Computed values

Calculations on HfWO5 [Pm] (+3% biaxial strain in the (100) plane, other dimensions held) with GGA-PBEsol yield a ⟨d_NN⟩ of 1.921 angstrom, a minimum first-shell distance around W of 1.802 angstrom and a longest W bond length in the first coordination shell of 2.047 angstrom.

With LDA, we obtain for hexagonal NTa [P6̄m2] a V/N of 10.4 Å^3/atom. In the lab, NTa (P-6m2) shows a volume of 10.78 Å³/atom (diffraction).